Simulation summary

## TiIrSi in Pnma
DFT-PBEsol results
lattice constant a: 6.209 Å
lattice parameter b: 3.845 Å
cell length c: 7.185 Å
ρ: 10.38 g/cm3
average nearest-neighbor distance: 2.473 Å
shortest Si nearest-neighbour distance: 2.372 Å

## In₃GaSe₄ in P3m1, biaxial ε∥ = +0.5%, (0001) plane
rev-vdW-DF2 results
lattice constant a: 4.003 Å
cell length c: 16.68 Å
ρ: 5.235 g/cm3
average nearest-neighbor distance: 2.632 Å
shortest In nearest-neighbour distance: 2.638 Å
d_max from In to its first coordination shell: 2.802 Å

## BiMnS3 in C2/m
rev-vdW-DF2 results
lattice constant a: 6.411 Å
lattice parameter b: 10.92 Å
cell length c: 6.578 Å
ρ: 5.522 g/cm3
average nearest-neighbor distance: 2.408 Å
lattice parameter β (conventional cell): 109.9 deg

## Cd₄S₂SeTe in Pm, pressure: 2 GPa
DFT-PBEsol results
lattice constant a: 6.936 Å
lattice parameter b: 4.236 Å
cell length c: 7.320 Å
ρ: 5.562 g/cm3
average nearest-neighbor distance: 2.546 Å
shortest Te nearest-neighbour distance: 2.722 Å

## HfPtS₂Se₂ in P2/m
rVV10 results
lattice constant a: 6.000 Å
lattice parameter b: 3.726 Å
cell length c: 6.167 Å
ρ: 7.201 g/cm3
average nearest-neighbor distance: 2.528 Å
lattice parameter β (conventional cell): 94.88 deg

## Nb₂WMo₃ in Cmm2
DFT-PBE results
lattice constant a: 3.206 Å
lattice parameter b: 4.545 Å
cell length c: 13.60 Å
ρ: 11.02 g/cm3
average nearest-neighbor distance: 2.752 Å
shortest W nearest-neighbour distance: 2.728 Å

## Zn₂SSe in P3m1
DFT-PBEsol results
lattice constant a: 3.881 Å
cell length c: 6.379 Å
ρ: 4.826 g/cm3
average nearest-neighbor distance: 2.352 Å
shortest Se nearest-neighbour distance: 2.412 Å
d_max from Se to its first coordination shell: 2.446 Å

## TaNO in C2/m
DFT-PBEsol results
lattice constant a: 13.03 Å
lattice parameter b: 3.851 Å
cell length c: 6.684 Å
ρ: 8.773 g/cm3
average nearest-neighbor distance: 1.939 Å
lattice parameter β (conventional cell): 107.6 deg
expt.: a = 12.931, b = 3.874, c = 6.698 Å (powder X-ray diffraction, on the paper's own axes)

## Mn in Fm-3m
DFT (LDA) results
lattice constant a: 3.431 Å
ρ: 9.036 g/cm3
average nearest-neighbor distance: 2.426 Å
expt.: Mn (α, I-43m): density = 7.47 g/cm³ (293 K)

## WSSe in P3̄m1, biaxial ε∥ = -1.2%, (0001) plane
PBE+D3(BJ) results
lattice constant a: 3.177 Å
cell length c: 12.53 Å
ρ: 8.943 g/cm3
average nearest-neighbor distance: 2.445 Å
shortest S nearest-neighbour distance: 2.405 Å
d_max from S to its first coordination shell: 2.405 Å

## gamma-molybdenum monocarbide in P6̄m2
DFT-PBEsol results
lattice constant a: 2.890 Å
cell length c: 2.807 Å
ρ: 8.833 g/cm3
average nearest-neighbor distance: 2.180 Å
expt.: a = 2.901 Å (γ, hexagonal), density = 8.65 g/cm³ (γ, hexagonal)

## NiAlF₅ in C2/m, biaxial ε∥ = +1.6%, (001) plane
DFT-PBEsol results
lattice constant a: 7.161 Å
lattice parameter b: 7.357 Å
cell length c: 3.556 Å
ρ: 3.689 g/cm3
average nearest-neighbor distance: 1.821 Å
shortest Al nearest-neighbour distance: 1.778 Å

## WMoSe₃Te in P3m1, biaxial ε∥ = +0.8%, (0001) plane
rev-vdW-DF2 results
lattice constant a: 3.388 Å
cell length c: 13.24 Å
ρ: 8.127 g/cm3
average nearest-neighbor distance: 2.584 Å
shortest W nearest-neighbour distance: 2.555 Å
d_max from W to its first coordination shell: 2.723 Å

## TiSnS₄, sheet, -1.5% uniaxial strain along the shortest lattice vector
DFT-PBE results
lattice constant a: 3.496 Å
lattice parameter b: 6.326 Å
average nearest-neighbor distance: 2.480 Å
vertical height h between the lowest and highest atoms: 2.921 Å
shortest Ti nearest-neighbour distance: 2.445 Å
d_max from Ti to its first coordination shell: 2.500 Å

## AlSbO₄ (aluminium antimonate) in P3₁21, biaxial ε∥ = -1.5%, (0001) plane
DFT-PBE results
lattice constant a: 5.254 Å
cell length c: 12.09 Å
ρ: 3.668 g/cm3
average nearest-neighbor distance: 1.791 Å
shortest Sb nearest-neighbour distance: 1.886 Å
d_max from Sb to its first coordination shell: 1.895 Å

## TaNb₃N₄ in P3m1
DFT-PBE results
lattice constant a: 3.178 Å
cell length c: 12.07 Å
ρ: 8.111 g/cm3
average nearest-neighbor distance: 1.982 Å